Simulation summary

Al5FeTc4 (Pmmm); DFT (r2SCAN); magnetization M: 0.00 μ_B/atom
Fe4AlGe (C2/m), (001) surface; DFT (r2SCAN); surface formation energy: 1.62 J/m²
In2HgO4 (100) surface (Fd-3m); DFT (r2SCAN) (remark: may be polar); surface formation energy: 1.16 J/m²
ZrHfS6 (Pm); hybrid DFT (HSE06); calculated bandgap: 1.92 eV
Ba2CaBi2 (Cmc21); DFT (r2SCAN); ρ: 5.49 g cm⁻³; energy above the convex hull of competing phases: -3 meV atom⁻¹; cohesive energy E_c: 3.31 eV atom⁻¹
Hf2Si (I4/mcm); DFT (PBEsol); electron-phonon resistivity at 300 K: 22.3 μΩ·cm
Cu2Ta3 (I4/mmm); phonons alone in PBEsol, at 300 K, with spin-orbit coupling; ρ_ph(300 K) with SOC: 23.51 μΩ·cm; conduction-electron mean free path at 300 K with spin-orbit effects included: 5.3 nm
chalcopyrite AgGaS2 (I-42d), temperature: 300; DFT (PBEsol); lattice thermal conductivity along the most conductive direction at 300 K from the Boltzmann transport equation with PBEsol: 1.38 W/m-K; orientation-averaged κ_ph at 300 K with all elements monoisotopic, from PBEsol Boltzmann transport: 1.34 W/m-K; PBEsol-BTE ratio of four-phonon to total scattering for heat-transporting modes at T = 300 K: 33.5 %; mean free path at which the normalised cumulative κ_ph reaches 0.5 at 300 K in PBEsol BTE calculations: 15.4 nm; lattice thermal conductivity along the a axis at 300 K from the Boltzmann transport equation with the PBEsol functional: 1.38 W/m-K; PBEsol phonon thermal conductivity in the b direction at 300 K from Boltzmann transport theory: 1.38 W/m-K; vs experimental value: thermal conductivity 1.5 W/(m K) (in the basal plane, 293 K)
scheelite VLuO4; DFT (r2SCAN); E_form: -3.23 eV atom⁻¹
calcium ferrite-type MgAl2O4 (Pnma); DFT (r2SCAN); lattice thermal conductivity along the most conductive direction at 300 K (BTE, r2SCAN): 16.35 W/m-K; increase in κ_L from natural abundance to isotopically pure at 300 K in r2SCAN: 0.92 %
chalcopyrite BeGeAs2 (213) surface; r2SCAN+rVV10 (remark: may be polar); surface formation energy: 1.21 J/m²
Co9Ge4H2 (Fmm2); DFT (r2SCAN); modulus of rigidity: 59 GPa; E-modulus: 156 GPa
Ga2SrP2 (R-3m); hybrid DFT (HSE06); calculated E_g^dir: 1.03 eV
HoCo4Ni (P-6m2); DFT (r2SCAN) (remark: 4f levels left out); calculated bandgap: 0.00 eV
CsCdAsO4 (P21/m); r2SCAN with the gap of HSE06, with independent particles; thin-film extinction coefficient (k) at λ = 193 nm: 0.30; real part of the film's complex refractive index at 193 nm: 1.93
Cu2Cd3(AsO4)4 (P1); strained cells' levels (r2SCAN, without spin-orbit coupling); deformation potential Ξ of the conduction band: 1.2 eV
Ca3WO6 (P21/c); DFT (r2SCAN); modulus of rigidity: 70 GPa; E-modulus: 177 GPa
WHg2O4 (C2/c); hybrid DFT (HSE06); magnetization M: 0.00 μ_B/atom
NiMg2Sc (I4/mmm); DFT (r2SCAN); magnetization M: 0.00 μ_B/atom
tetragonal VLaO4; hybrid DFT (HSE06); maximum phonon frequency ω_max at Γ (HSE06, no NAC): 909 cm^-1; IR intensity of the strongest mode (HSE06): 2900 km/mol per formula unit; volume-normalised total infrared band strength at the HSE06 level: 67.77 km/mol per Å³; relative contribution of the most intense peak to the total infrared intensity at the HSE06 level: 47 %; strongest IR-active phonon frequency from the HSE06 hybrid functional: 783 cm^-1; vs experimental value: VLaO4 (monazite, P21/c): highest zone-centre phonon 881 cm⁻¹ (infrared)
Mg2CdS3 (Fdd2), (010) surface; r2SCAN+rVV10; surface formation energy: 0.69 J/m²
Mo4Gd4O11 (Pbam); DFT (r2SCAN) (remark: without LO-TO splitting); highest optical phonon frequency at Γ: 699 cm^-1
double perovskite WNiCa2O6; r2SCAN+U (remark: without LO-TO splitting); highest optical phonon frequency at Γ: 829 cm^-1
Zr4BN3 (Pm-3m); anisotropic Eliashberg theory in r2SCAN; anisotropic Migdal–Eliashberg critical temperature T_c calculated with r²SCAN: 6.0 K
YScO2(O2) (P21/m); Boltzmann equation in r2SCAN; coherence fraction κ_C/(κ_P + κ_C) at 300 K from r2SCAN BTE calculations: 2.85 %; ratio of maximum to minimum directional lattice thermal conductivity at 300 K from the Boltzmann transport equation with the r2SCAN functional: 1.25; smallest principal value of the lattice thermal conductivity tensor at 300 K from the Boltzmann transport equation with r²SCAN: 10.65 W/m-K; mean relative spectral width of the phonon modes at 300 K from Boltzmann transport theory at the r²SCAN level: 1.25 %; average lattice thermal conductivity at 300 K (r2SCAN): 11.72 W/m-K
Tl2IrMg6 (10-10) surface (P-62m); DFT (r2SCAN); electron work function: 3.87 eV
Ge2S (Cmcm); optB86b-vdW; mean atomic volume: 23.3 Å³/atom
RhMn4S8 (R3m); DFT (r2SCAN); calculated bandgap: 0.00 eV
monoclinic AlNbO4 (C2/m); G0W0 with spin-orbit coupling; calculated bandgap: 6.06 eV
Co2Fe2ErB (Cmm2); DFT (r2SCAN); E_form: -0.23 eV atom⁻¹
Ba2SmSbO6 (Fm-3m), start: r²SCAN; GW (G0W0 from r2SCAN) (remark: 4f levels left out); calculated bandgap: 6.45 eV
RhPdO2 delafossite, temperature: 300, mass of: Rh, mass: 58.9; Boltzmann equation in r2SCAN, with Rh's mass set to 58.9 (remark: without scattering by electrons; metallic, and in good metals electrons carry most of the heat; the lattice part leaves out scattering by electrons, so may be too high); b-axis lattice thermal conductivity at 300 K (BTE, r2SCAN) with the atomic mass of one element changed: 87.97 W/m-K; c-axis lattice thermal conductivity at 300 K from the Boltzmann transport equation in r2SCAN with the atomic mass of one element altered: 88.40 W/m-K